Calculated properties

Within PBE, a (110) slab of Mo1 N1 W1 (I4_1md, tetragonal) (film 4.5 angstroms in thickness) is found to have a density of states within about 0.2 eV of the Fermi energy of 1.026 states/eV per atom.
A (11-20) slab of Ag1 In1 Te2 (R3m, rhombohedral) (film 4.6 angstroms in thickness) was studied in PBE+D3(BJ), where its E_vac − E_VBM equals 5.3 eV.
Within HSE06@PBE, a two-dimensional crystal of Hf2 S3 Se3 Zr1 (Cm, monoclinic) (1L) is found to have a conduction band minimum below the vacuum level of 4.7 eV.
Within PBEsol, a neutral Ti-on-Si antisite (6-fold site) in TiIrSi2 (P21/m) (32-atom cell) is found to have a density of states within about 0.4 eV of the Fermi energy of 0.552 states/eV per atom.
Within PBE, neutral interstitial B (B_i) in rutile-type RuO2 (periodic cell with 24 atoms) is found to have a density of states within about 0.4 eV of the Fermi energy of 0.538 states/eV per atom.
Within HSE06@PBE, Ga1 P1 is found to have a computed widest band gap in the vicinity of the Fermi level of 2.182 eV and a computed electronic gap between occupied and empty levels of 2.182 eV. In the lab, it shows a band gap of 2.25 eV (zincblende, 300 K).
As1 Nb3 P3 Ta1 (Cm, monoclinic) was studied in LAK, where its density of states within about 0.4 eV of the Fermi energy equals 0.201 states/eV per atom.
A two-dimensional crystal of orthorhombic GeSe (4-layer-thick film) was studied in rev-vdW-DF2, where its conduction band minimum below the vacuum level equals 3.9 eV. As measured, GeSe (Pnma) has an electron affinity of 4.27 eV (ionisation energy less the band gap).
Within vdW-DF-C09, a (001) slab of La1 O3 Y1 (C2/m, monoclinic) (film 22.9 angstroms in thickness) is found to have an E_vac − E_VBM of 5.0 eV.
Within PBE, Ge at the P position (Ge_P) in Al2 N1 P1 (Cm, monoclinic) (at a (10-10) biaxial strain of -2.25% (ordered structure's axes), site fraction 1/8) is found to have an a-axis length of 6.197 Å, a lattice parameter b of 3.411 Å, a c-axis lattice parameter of 5.664 Å, an average nearest-neighbor distance at the 4-coordinate dopant site of 2.351 Å and a volume change per atom of 0.871 %.
Within LDA, the (010) surface of PdSe2 (Pa-3) (12.5 Å film) is found to have a workfunction of 5.2 eV. When PdSe2 (puckered pentagonal layered, Pbca) is measured, the work function is 4.88 eV (film, 20 layers, Kelvin probe force microscopy).
A (001) slab of cubic LiI (film 5.9 angstroms in thickness) was studied in PBEsol, where its surface energy γ equals 0.1 J/m2.
Within PET-MAD-S 1.6 (machine-learned potential), a (11-20) slab of Al2 As4 Ga3 Sb1 (R3m, rhombohedral) (film 8.2 angstroms in thickness) is found to have a surface energy γ of 0.7 J/m2.
Ba2 O12 Pb1 Sn1 Zr4 (Amm2, orthorhombic) was studied in r2SCAN, where its cell volume per atom equals 15 Å3/atom.
Within LAK, AgSbTeSe (I-4m2) is found to have a density of states within about 0.4 eV of the Fermi energy of 0.364 states/eV per atom.
As at the Te position (As_Te) in a sheet of Mo1 Te2 (dopant: As, 12.5%) was studied in PBEsol (remark: doubtful: the moment doesn't fit the electron count, so bands are partly filled on this k-mesh), where its computed widest band gap in the vicinity of the Fermi level equals 0.885 eV and its computed electronic gap between occupied and empty levels equals 0.000 eV.